Ge1 O6 Si2 in C2, monoclinic, +1% (100) biaxial strain; HSE06@PBE; calculated smallest direct gap: 6.466 eV
Nb1 Ta1 Te5 in Pm, monoclinic; PBE; density of states within about 0.2 eV of the Fermi level: 0.721 states/eV per atom
bcc Ru; LDA; volume: 13.4 Å³ per atom; vs experiment: Ru (P63/mmc): volume = 13.55 Å³/atom (diffraction)
Hf2 N2 S1 in P6_3/mmc, hexagonal; SevenNet-l3i5 (machine-learned potential); lowest optical phonon at the zone centre (negative if imaginary): 45.59 cm⁻¹